{"compound": "α-ZrNCl", "space_group": "Pmmn", "method": "r2SCAN+D4 with independent particles and r2SCAN+D4's gap", "high-frequency dielectric constant ε∞ in the independent-particle approximation": 5.30, "spread in the absorption edge across light polarizations [eV]": 1.91, "experiment": "ZrNCl (R-3m): electronic permittivity = 5 (in the basal plane, optical reflectivity)"}